Computed values

[DFT (PBEsol)] Hf-Nb-Mo compound HfNb₂Mo₃ [Amm2], on the lattice of TiNb2Mo3: λe-ph = 0.520, electron mean free path λ (300 K) = 6.992 nm
[MS1] K₂BaCd₂O₄ (potassium barium cadmium oxide) [C2/m]: atomic volume = 20.4 Å³ per atom
[PET-MAD-S 1.6+D3(BJ) (machine-learned potential)] Zn₂GeSeS₃ [Cm] (remark: without LO-TO splitting): top zone-centre optical mode = 374 1/cm
[DFT (PBEsol)] AgSbSe [C2/m], on the lattice of AgSbTe: calculated electronic band gap = 0.00 eV
[r2SCAN+SOC] HfVC [Pmn21]: atomic volume = 13.4 Å³ per atom
[DFT (r2SCAN)] ordered CuGa₀.₅Al₀.₅Se₂ [I4̄] (remark: without LO-TO splitting): top zone-centre optical mode = 348 1/cm
[DFT (PBEsol)] CdNa₂GeS₄ [I4̄]: bulk modulus B = 31 GPa
[DFT (PBEsol)] Sc2SiSe [R-3m]: calculated electronic band gap = 0.00 eV
[DFT (r2SCAN)] ordered Si₀.₅Ge₀.₅ [P6̄m2], +1.2% shear strain between [0001] and [11-20] (remark: without LO-TO splitting): top zone-centre optical mode = 468 1/cm; vs observed: Si0.5Ge0.5 (diamond-type random alloy, Fd-3m): highest zone-centre phonon = 490 cm⁻¹ (film, 300 K, Raman scattering)
[DFT (PBEsol)] LaZnGe2Si [I4mm]: atomic volume = 19.6 Å³ per atom
[DFT (PBEsol)] RbHS [P2₁/m], +1.5% biaxial strain in the (010) plane, other dimensions held (remark: without LO-TO splitting): top zone-centre optical mode = 2563 1/cm
[hybrid DFT (HSE06)] Zr-Au-Ga compound Zr₃Au₂Ga [P4/mmm]: calculated electronic band gap = 0.00 eV
[DFT (PBEsol)] Hf₃VC₄ (hafnium vanadium carbide) [Pmmm]: lowest q = 0 optical phonon frequency ν_opt (minus sign if imaginary) = 114.7 1/cm, λe-ph = 0.943, electron mean free path λ (300 K) = 2.946 nm
[GW (G0W0 from PBE)] HgBa₂O₂Cl₂ [C2/m], on the lattice of Sr2HgO2Cl2: calculated electronic band gap = 5.52 eV
[SevenNet-0 (machine-learned potential)] Mo₃NbCN [Imm2]: bulk modulus B = 253 GPa
[WC] Na₂TiCrSe₄ (sodium titanium chromium selenide) [P2/m] (remark: doubtful: it includes the strain energy of another functional's geometry): formation energy = -1.05 eV/atom
[DFT (r2SCAN)] AgCs₂GaF₆ (silver cesium gallium fluoride) [P3̄m1]: lowest q = 0 optical phonon frequency ν_opt (minus sign if imaginary) = 47.16 1/cm, ⟨ε∞⟩ = 2.183, mean long-wavelength refractive index = 1.478, signed birefringence (nε − nω) = 0.027
[DFT (r2SCAN)] Ti-Mo-Cu compound Ti₂Mo₂Cu [I4/mmm]: atomic volume = 15.2 Å³ per atom
[r2SCAN+D3(BJ)] CdSbO₂F [P2₁/m]: directional harmonic mean hole mass ⟨1/mh*⟩⁻¹ = 0.871 m_0
[DFT (PBEsol)] RbScS2 [P63/mmc]: calculated electronic band gap = 1.66 eV
[DFT (r2SCAN)] Ca₄AsSe₂Cl [I4/mmm]: D_calc = 3.415 g cm⁻³, avg. NN distance rNN = 2.906 Å, unit-cell parameter a = 5.890 Å, unit-cell edge length c = 12.02 Å, average bond length from Se to its 6 closest atoms = 2.968 Å
[HISS] ZnCdSSe [Cm], +1% biaxial strain in the (001) plane: calculated lowest direct bandgap = 2.554 eV; vs observed: Cd0.5Zn0.5S0.5Se0.5 (wurtzite, P63mc): band gap = 2.45 eV (film, 300 K, optical transmission)
[DFT (LDA)] In₂B₂N₃As [Pmm2] (remark: doubtful: it includes the strain energy of another functional's geometry): formation energy = -0.14 eV/atom
[DFT (LDA)] Ta-W-Ru compound Ta₃W₂Ru [P4/mmm] (remark: doubtful: it includes the strain energy of another functional's geometry): formation energy = -0.20 eV/atom